Calculated properties

HfTe5, two-dimensional crystal
functional: r²SCAN+rVV10
remark: doubtful: the k-points may have missed a band edge, or a crossing of bands
computed energy of the lowest unoccupied state relative to the highest occupied state: 0.077 eV

Cu3Pt (space group Pm-3m)
functional: LDA
density of states within about 0.2 eV of the Fermi energy: 0.420 states/eV per atom

orthorhombic Ti2LaKO6 (space group Amm2), N at the O position (site 3 of 3), 1 out of 18
functional: PBE
net spin magnetization integrated over the cell: 1 μ_B

orthorhombic TiZrSe3S (space group Amm2)
functional: PBE
remark: doubtful: it includes the strain energy of another functional's geometry
E_f: -1.11 eV/atom

monoclinic Al6P4SbAs (space group Cm)
functional: PBEsol
V/N: 22.1 A^3/atom

ZrC (space group Immm)
functional: PBE
density of states within about 0.4 eV of the Fermi energy: 0.161 states/eV per atom

monoclinic Tl2Ni2Fe2Te3S (space group C2)
functional: PET-OMat-S (machine-learned potential)
remark: not the ground state
bulk modulus: 33 GPa

TlYS2 (space group R-3m), (11-20) surface, 5.9 Å film
functional: HSE06@PBE
VBM depth below vacuum: 4.72 eV

hexagonal alpha-Al2S3, As at the S position (site 2 of 3), 1 out of 18
functional: HSE06@PBE
remark: doubtful
computed max. energy gap near E_F: 1.485 eV
measured: undoped Al2S3 (α, P61): band gap = 4.1 eV (300 K)

rhombohedral BeSiP2 (space group R3m), B at the Si position, dopant: B, 25%
functional: PBEsol
lattice parameter a: 3.517 Å
c-axis lattice parameter: 17.57 Å
average distance from the impurity site to the 4 nearest atoms: 2.046 Å
lattice volume change on a per-atom basis: -5.163 %

B2 LaMg (space group Pm-3m)
functional: r2SCAN
density of states within about 0.2 eV of the Fermi energy: 1.018 states/eV per atom
average v_F: 3.597 10⁵ m/s

AlTlS2 (space group P63/mmc), Mn substituting for Al, 1 in 8
functional: r2SCAN
lattice parameter a: 3.579 Å
c-axis lattice parameter: 14.98 Å
average distance from the impurity site to the 6 nearest atoms: 2.473 Å
lattice volume change on a per-atom basis: 0.279 %

geikielite (MgTiO3) (space group R-3)
functional: PBEsol
V/N: 10.2 A^3/atom
measured: volume = 10.25 Å³/atom (diffraction)

cubic MgCaGe (space group F-43m)
functional: r2SCAN
c44: 25.50 GPa
isotropic Poisson ratio (VRH): 0.214
v_L (polycrystal): 5.445 km/s
transverse elastic wave velocity in the polycrystal: 3.283 km/s
Debye temperature Θ_D from the average sound velocity: 366.1 K

cubic GeTe (space group Fm-3m)
functional: PBE
V/N: 27.1 A^3/atom
measured: volume = 27.16 Å³/atom (diffraction)

cubic RuCo3Si8 (space group Pm-3m)
functional: MACE-MPA-0 (machine-learned potential)
bulk modulus: 176 GPa